First-principles data

formula; space group; theory; calculated E_gap [eV]; expt.
CaMg15Ge16AsN31; P1, triclinic; hybrid DFT (HSE06); 3.06; -
scandium niobate (ScNbO4); Cmcm, orthorhombic; hybrid DFT (HSE06); 5.03; ScNbO4 (monoclinic wolframite-type, P2/c): band gap 4.8 eV (powder, UV-vis diffuse reflectance)
BeSi2B2; P63mc; DFT (r2SCAN); 0.42; -
Zn5Sn3P6Te2; I-43m, cubic; DFT (r2SCAN); 0.93; -